Calculated properties

InNi5Se (P4/mmm), point defect Br_Se, site fraction 1/4
functional: DFT-PBEsol
substitution energy: 2.1 eV

CoMo4Ta5 (P4/mmm), (1 1 0) slab, 6.8 Å thick film
functional: DFT-r2SCAN
work function: 4.8 eV

C2Hf4SeSn (P-6m2)
functional: DFT-PBEsol
near-Fermi-level density of states (DOS, window half-width ≈ 0.4 eV): 0.288 states/eV per atom

CaP2Pt7Sb2 (I4/mmm), point defect V_P^×, periodic cell with 24 atoms
functional: DFT-r2SCAN
mean radial shift ⟨Δr⟩ of the defect's first neighbours (negative if inward): -0.047 Å
maximum atomic displacement in the host lattice: 0.137 Å

Ag3PSe4 (Pmn21), (1 0 0) slab, 15.7 Å thick film
functional: SCAN
calculated min. direct gap: 1.292 eV

Sc2RhIn8 (P4/mmm), neutral In interstitial, 33-atom cell, from the pure elements
functional: PET-MAD-S 1.6 (machine-learned potential)
formation energy E_f: 2.0 eV

Ga5HfMg2 (I4/mmm), (1 0 0) slab, 10.0 Å thick film
functional: r²SCAN+SOC
remark: doubtful: it includes the strain energy of another functional's geometry
surface energy σ: 1.0 J/m^2

Al10As5Ga2Sb6Si (Cm), small pair separation
functional: DFT-PBEsol
remark: doubtful: the reference from which the result counts may be unsound
energy of the pair relative to the two isolated defects: -0.006 eV

CuMnSeTe (Cm), point defect Mn_Cu^×, periodic cell with 32 atoms
functional: DFT-PBEsol
near-Fermi-level density of states (DOS, window half-width ≈ 0.4 eV): 0.499 states/eV per atom
spin polarisation near the Fermi level: 5.53 %
net spin magnetisation per cell: 3.37 μB
max. atomic spin moment ms: 3.904 μB

Hf3Te2 (I4/mmm)
functional: DFT (LDA)
remark: doubtful: it includes the strain energy of another functional's geometry
ΔEf: -0.6 eV atom⁻¹

V3Co (Pm-3n), Bi substituting for V, 1 in 24
functional: DFT-r2SCAN
remark: doubtful: the average over energy may be far from the value at the Fermi level itself, and can even change the other way
near-Fermi-level density of states (DOS, window half-width ≈ 0.4 eV): 0.954 states/eV per atom

Cd5Zn2Se7 (R3m)
functional: MACE-MPA-0 (machine-learned potential)
ΔEf: -0.6 eV atom⁻¹

BCsH4, (001)-oriented slab, thickness ≈ 14 Å, indices referred to the ordered cell, Br substituted for the outermost H
functional: DFT-r2SCAN
work function: 2.2 eV

NaO2Tl (I41/amd), (1 0 1) slab, 8.5 Å thick film
functional: r²SCAN+D3(BJ)
valence band maximum below the vacuum level: 4.9 eV

Zr3TaPt2Ge4 (Cm)
functional: vdW-DF3-opt2
calculated bandgap energy: 0.0 eV

Cs2TlAs (P21/m), (010) surface, 7.5 Å film
functional: DFT-PBEsol
electron affinity χ: 1.9 eV

Ni8N (Fm-3m)
functional: optPBE-vdW
magnetic moment per atom: 0.2 μ_B/atom

BiIO4 (Pca21)
functional: r²SCAN+D3(BJ)
lattice parameter a: 5.632 Å
b: 11.05 Å
lattice constant c: 5.712 Å
lab value: a = 5.658, b = 11.039, c = 5.748 Å (296 K, diffraction, on the paper's own axes)

LiAgMoO4 (I-4), (100) surface, 10.1 Å film
functional: DFT-r2SCAN
surface energy σ: 0.3 J/m^2

TiPdSi (Pnma), (001) surface, 11.0 Å film
functional: DFT-HSE06
calculated bandgap energy: 0.0 eV

C2Cu2LuY (Fmmm)
functional: DFT-r2SCAN
crystallographic density Dx: 7.515 g/cc
nearest-neighbor distance averaged over all atoms: 2.064 Å
lattice parameter a: 7.448 Å
b: 7.451 Å
lattice constant c: 13.22 Å
average distance between Y and its 4 nearest neighbours: 2.512 Å

PtAuCuIn (I-4m2), (100) surface, 8.0 Å film
functional: PET-OMat-S (machine-learned potential)
surface energy σ: 1.1 J/m^2

Al2PAs (Pca21)
functional: mTASK
electron band mass: 0.31 m0

BaRhZn2 (R3m)
functional: DFT-PBEsol
incompressibility: 57 GPa

CaPd3Bi (Imma), neutral Pd-on-Bi antisite, 30-atom cell, from the pure elements
functional: optB88-vdW
remark: doubtful: it includes the strain energy of another functional's geometry
formation energy E_f: -0.2 eV

LaZrNi2Ge2 (P-3m1), (11-20) surface, 6.3 Å film
functional: HISS
remark: doubtful: it includes the strain energy of another functional's geometry
surface energy σ: 1.8 J/m^2

MgO4SiZn (C2/m), point defect Ge_Si, site fraction 1/4
functional: DFT-r2SCAN
lattice parameter a: 10.35 Å
b: 5.960 Å
lattice constant c: 4.861 Å
mean dopant-site bond length (CN = 4): 1.766 Å
ΔV_atom/V_atom: 1.303 %

MgY2Te4 (C2/m), (010) surface, 4.3 Å film
functional: DFT-PBEsol
electron affinity χ: 3.9 eV

AlAs3In2 (P-3m1), (10-10) slab, 16.9 Å thick film
functional: DFT-HSE06
calculated bandgap energy: 0.0 eV

Nb3Ru7Ir2 (P-4m2), neutral Ru vacancy (site 4 of 4), 48-atom cell, from the pure elements
functional: PET-OMat-S (machine-learned potential)
formation energy E_f: 2.1 eV

Ir6TaZr (P4/mmm), point defect V_Ta^×, 32-atom simulation cell, with respect to the elemental phases
functional: DFT-PBEsol
formation energy E_f: 6.0 eV

Ag2In3 (C2/m), (1 0 0) slab, 13.5 Å thick film
functional: DFT-PBEsol
near-Fermi-level density of states (DOS, window half-width ≈ 0.2 eV): 0.389 states/eV per atom